First-principles data

Calculations on Cd3Be3S5Se (space group P3m1) (+2% uniaxial strain along [0001]) with r2SCAN yield a volume of 20.3 Å³/atom.
Calculations on YLuAl2O6 (space group I-42m, #121) with r2SCAN yield a volume of 9.9 Å³/atom.
Calculations on Ga2Al2N3Sb (space group Pm, #6) (-1.5% (001) biaxial strain) with PET-MAD-S 1.6 (machine-learned potential) yield a volume of 14.4 Å³/atom.
With r2SCAN, we obtain for TiTaRu2 (space group Fm-3m, #225) a volume of 15.1 Å³/atom.
With PET-OMAD-S+D3(BJ) (machine-learned potential), we obtain for tungsten sulfoselenide (WSeS) (space group Cm, #8) a volume of 17.7 Å³/atom.
Calculations on B2 ScAl (space group Pm-3m) with PBE yield a volume of 19.3 Å³/atom.
Calculations on Cs2RbF3 (space group I4/mmm, #139) (-1.2% (110) biaxial strain) with MACE-MPA-0 (machine-learned potential) yield a volume of 26.3 Å³/atom.
With PBE, we obtain for InGaAsBi (space group Pmm2) (+1.2% biaxial strain in the (100) plane) a volume of 31.9 Å³/atom.
Calculations on rock-salt titanium nitride (space group Fm-3m, #225) with LDA yield a volume of 9.1 Å³/atom. Experiment gives TiN (Fm-3m) a volume of 9.49 Å³/atom (diffraction).
With r2SCAN+D3(BJ), we obtain for anatase (titanium dioxide) (-1% (001) biaxial strain) a volume of 11.3 Å³/atom. As measured, unstrained TiO2 (I41/amd) has a volume of 11.37 Å³/atom (298 K, diffraction).
With PBE+D3(BJ), we obtain for ordered InTe0.25Se0.25S0.5 (space group P3m1, #156) a volume of 29.4 Å³/atom.
With PBEsol, we obtain for TaNb2P3 (space group I4/mmm, #139) a volume of 15.8 Å³/atom.